First-principles data

Within DFT (r2SCAN), cubic Zn3As2 (space group #224) is found to have a volume of 20.1 Å³ per atom. Experimentally, it has a volume of 19.61 Å³/atom (diffraction). Within DFT (PBE), trigonal GaAl2NP2 (space group #156) is found to have a volume of 17.3 Å³ per atom. rhombohedral PbHgS2 (space group #160) was studied in DFT (LDA), where its lattice constant a equals 4.159 Å, its lattice constant c equals 23.09 Å, its density equals 6.797 g/cm³ and its mean distance to the nearest neighbour equals 2.590 Å. rhombohedral BiRuFe2O6 (space group #146) was studied in SevenNet-l3i5 (machine-learned potential), where its elastic constant C44 equals 39.30 GPa. Within rev-vdW-DF2, theta-Ni2Si is found to have a density of states within about 0.2 eV of the Fermi level of 0.566 states/eV per atom. rhombohedral Zn2TiGeO6 (space group #146) was studied in PBE+rVV10L+U, where its calculated smallest direct gap equals 3.217 eV. Within PET-OMat-S (machine-learned potential), chalcopyrite ZnSiAs2 (space group #122) is found to have a lowest optical phonon at the zone centre (negative if imaginary) of 80.27 cm⁻¹. monoclinic La4N3F3 (space group #10) (-1.5% (001) biaxial strain) was studied in DFT (PBE), where its lattice constant a equals 6.394 Å, its lattice constant b equals 3.867 Å, its lattice constant c equals 7.233 Å, its density equals 6.082 g/cm³, its mean distance to the nearest neighbour equals 2.442 Å and its shortest distance from La to its first shell of neighbours equals 2.281 Å. FeCo3 (space group P4/mmm) (+2% biaxial strain in the (100) plane, other dimensions held) was studied in DFT (PBE), where its density of states within about 0.2 eV of the Fermi level equals 1.079 states/eV per atom, its mean Fermi velocity equals 3.020 10⁵ m/s, its spin polarisation near the Fermi level equals -69.36 %, its largest spin moment on one atom equals 2.654 μB and its mean in-plane stress, positive in tension equals 8.475 GPa. CdMnS2 (space group C2/m) was studied in DFT (PBEsol), where its largest spin moment on one atom equals 4.113 μB. Within DFT (LDA), cubic Ti (space group #229) is found to have a volume of 16.0 Å³ per atom. Experimentally, it has a volume of 17.68 Å³/atom (298 K, diffraction). rhombohedral ScAlO3 (space group #160) was studied in DFT (LDA), where its mean electron effective mass equals 0.75 electron masses. RuTiCN (space group P63mc) was studied in DFT (r2SCAN), where its volume equals 10.7 Å³ per atom. Within rSCAN, hexagonal GaBN2 (space group #189) is found to have a calculated band gap of 2.75 eV. hexagonal GaTe (space group #194) was studied in DFT (LDA), where its volume equals 29.4 Å³ per atom. Experimentally, GaTe (C2/m) has a volume of 29.94 Å³/atom (diffraction). tetragonal Sc2MnS4Cl2 (space group #139) (+2.25% shear deformation between [110] and [001]) was studied in DFT (PBE) (remark: doubtful: the average over energy may be far from the value at the Fermi level itself, and can even change the other way), where its spin polarisation near the Fermi level equals 93.20 %.